compound  space group  system  functional  remark  result  expt.
Si2GeO6  C222  -  DFT (PBE)  -  V/N 14.9 Å³ per atom  -
YIn5N6  P-3m1, #164  -  PET-OMat-S+D3(BJ) (machine-learned potential)  -  E_form -0.23 eV/atom  -
ZnSiN2  P3m1, #156  -  DFT (PBE)  doubtful  orientationally averaged electronic relative permittivity εr,∞ 6.132; orientationally averaged refractive index in the long-wavelength limit 2.476  ZnSiN2 (Pna21): refractive index = 2.18 (film, at 676.4 nm, in the basal plane, TM guided mode, assumed to be n_y)
HfZrMo4N6  P3m1, #156  -  DFT (PBE)  -  a-axis lattice constant 2.929 Å; length of lattice vector c 17.34 Å; mass density 9.508 g/cm^3; mean NN distance 2.205 Å  -
MgTiO3  Pm-3m  -  SevenNet-l3i5+D3(BJ) (machine-learned potential)  without LO-TO splitting  top zone-centre optical mode 639 1/cm  MgTiO3 (R-3): highest zone-centre phonon = 714 cm⁻¹ (powder, 293 K, Raman spectroscopy)
rutile-type RuO2  -  -  LAK  -  V/N 10.8 Å³ per atom  volume = 10.45 Å³/atom (diffraction)
RuCuTi2  P4/mmm, #123  -  DFT (PBEsol)  -  elastic stiffness coefficient c13 144.4 GPa; elastic stiffness coefficient c33 215.1 GPa; elastic stiffness coefficient c44 70.58 GPa; intraband plasma frequency ωp (isotropic average) 4.311 eV; free-carrier plasma energy in the ab plane 4.191 eV; Drude plasma energy ħω_p along the c axis 4.540 eV  -
TiO2(B)  C2/m, #12  (100) plane strained biaxially by -0.75%  GFN1-xTB (tight binding)  doubtful  CBM effective mass 2.43 m0  unstrained TiO2 (anatase, I41/amd): electron mass = 1 m_e (single crystal)